Calculated properties

orthorhombic MgRhZn (space group Amm2), biaxial ε∥ = +3%, (100) plane by PET-OMAD-S (machine-learned potential) → cell volume per atom 15 A^3/atom
tetragonal CaLa2GeN (space group P4/mmm) by r2SCAN → lowest optical phonon frequency at Γ (imaginary shown as negative) 71.47 1/cm
tetragonal K3TaO8 (space group I-42m) by WC → cell volume per atom 15 A^3/atom
monoclinic BaMgSn2Te4 (space group P2/m) by PET-OMAD-S (machine-learned potential) → cell volume per atom 33 A^3/atom
monoclinic zinc metavanadate (space group C2), biaxial ε∥ = -1.5%, (100) plane by PBEsol → calculated band gap 2.4 eV; vs measured: unstrained ZnV2O6 (C2/m): band gap 2.09 eV (powder, diffuse reflectance)
monoclinic MnSnS4 (space group P2/m), shear strain of +4.5% between the [010] and [001] directions by rVV10 → calculated band gap 0.0 eV
tetragonal NbV2In (space group P4/mmm) by HSE06 → calculated band gap 0.0 eV
rhombohedral Cd2BiSbO6 (space group R-3) by SevenNet-0 (machine-learned potential) → lowest optical phonon frequency at Γ (imaginary shown as negative) 67.13 1/cm
monoclinic CrCuTe4 (space group P2/m), biaxial ε∥ = -1.5%, (100) plane by r2SCAN+rVV10 → average DOS within approximately ±0.2 eV of the Fermi level 0.322 states/eV per atom, spin polarization ratio near the Fermi energy -24.32 %, largest local spin magnetic moment μ_spin 3.082 μB, elastic strain energy 3.619 meV per atom, avg. in-plane stress (+ = tension) -1.431 GPa
rhombohedral SnZrCl6 (space group R-3) by PET-MAD-S 1.6 (machine-learned potential) → lowest optical phonon frequency at Γ (imaginary shown as negative) 40.37 1/cm
hexagonal titanium nitride (space group P-62m) by GFN1-xTB (tight binding) (remark: without LO-TO splitting) → highest optical phonon frequency at Γ 538 1/cm
tetragonal CaGeN (space group P4/nmm), +3% uniaxial deformation along [001], cell otherwise fixed by HSE06 → calculated band gap 0.0 eV
rhombohedral Ca2Pd3Au (space group R-3m) by PBEsol → cell volume per atom 19 A^3/atom
orthorhombic Sc6AlN7 (space group Immm) by HSE06 → lattice parameter along the a axis 3.127 Å, cell length b 4.460 Å, c lattice constant 21.89 Å, calculated density 4.295 g/cm³, average nearest-neighbor distance 2.192 Å, minimum first-shell distance around N 2.124 Å
MgCu2GeTe4 (space group I-42m) by LDA → enthalpy of formation -0.2 eV per atom
monoclinic W4Se3STe4 (space group Cm) by HSE06+D3(BJ) → cell volume per atom 21 A^3/atom